First-principles data

HSE06@PBE gives Sn₂GeSeTe₂ in P3m1, No. 156 (remark: doubtful: the step to a band edge, which was taken from another method's bands, may not hold here) a calculated lowest direct bandgap of 0.160 eV.
When GaSe (P63mc) is measured, the band gap is 2.3 eV (film, 3 layers, 77 K, scanning tunnelling spectroscopy). LDA predicts that δ-GaSe in P63mc has a calculated lowest direct bandgap of 0.633 eV.
PBEsol predicts that the B_C defect (site 2 of 4) in ordered Ta₁.₅Nb₀.₅C in P2/m, No. 10 (doped with 25% boron) has an electronic DOS in a window of about ±0.4 eV centered on the Fermi energy of 0.470 states/eV per atom.
PBE gives Nb₃TaC₃ in R3m, No. 160 (at a (0001) biaxial strain of +1.5%, indices referred to the ordered structure's axes) an electronic DOS in a window of about ±0.4 eV centered on the Fermi energy of 0.405 states/eV per atom.